PtCuGe2 [Pnnm] by GGA-PBE → calculated electronic band gap 0.00 eV
K2PdCl4 [P4/mmm], +3.6% biaxial strain parallel to (100) by GLLB-SC → calculated electronic band gap 3.13 eV; vs measured: unstrained K2PdCl4 (P4/mmm): optical gap 1.83 eV (single crystal, 8 K, optical absorption)
Ba2HfMnO6 [P4/mmm] by DFT-LDA (remark: not the ground state) → calculated electronic band gap 0.00 eV
Ag3Cu3Sn2 [Pm], +1% uniaxial strain along [001] by PBE+D3(BJ) → calculated electronic band gap 0.00 eV
BaPb3 [R-3m], +0.75% shear, axes [0001] and [11-20] by DFT-LDA → calculated electronic band gap 0.00 eV; vs measured: unstrained BaPb3 (R-3m): band gap 0 eV (a metal, no gap)
Mg4S2SeTe [P3m1], -1.5% biaxial strain parallel to (0001) by HSE06@PBE → calculated electronic band gap 1.95 eV
MgTiO3 [P4mm] by DFT-LDA → calculated electronic band gap 2.80 eV; vs measured: MgTiO3 (R-3): band gap 3.7 eV (298 K)
trigonal Te [P3121], +2.4% biaxial strain in the (0001) plane by HSE (remark: doubtful: the step to a band edge, which was taken from another method's bands, may not hold here) → calculated electronic band gap 0.56 eV; vs measured: unstrained Te (P3121): band gap 0.33 eV (0 K)
GeSiO4 [I-4] by GGA-PBE → calculated electronic band gap 4.61 eV
Li2TaAsO6 [P4/m], on the lattice of Li2TaNbO6 by GGA-PBE → calculated electronic band gap 0.00 eV
Cr3AgN [P-4m2] by HSE03 → calculated electronic band gap 0.00 eV
InGaO3 [R-3] by HSE06@PBE → calculated electronic band gap 3.28 eV; vs measured: InGaO3 (β-Ga2O3 type, C2/m): band gap 3.3 eV (approximate)